Formula & Space group & Case & Theory & V/N [Å³/atom] & experimental value \\
\hline
YTa7O19 & P-6c2 & - & DFT-PBEsol & 12 & - \\
Nb$_8$V & I4/mmm, tetragonal & under uniaxial strain of -1.6% in the [001] direction & PET-MAD-S 1.6 (machine-learned potential) & 18 & - \\
HfAg$_3$ & P4/nmm, tetragonal & - & DFT (r2SCAN) & 19 & - \\
IrRuNiSi$_3$ & Pm, monoclinic & - & DFT-PBEsol & 13 & - \\
V4TiC5 & R-3m & -1% biaxial strain in the (0001) plane & DFT (r2SCAN) & 9 & - \\
Sc2Re2BC2 & P1 & - & SevenNet-0 (machine-learned potential) & 13 & - \\
C$_8$H$_7$NO$_2$ & P2$_1$, monoclinic & - & r2SCAN+D3(BJ) & 9 & volume = 9.86 Å³/atom (110 K, diffraction) \\
W$_2$SnS$_6$ & P3m1, trigonal & -1% (0001) biaxial strain & r2SCAN+D3(BJ) & 19 & - \\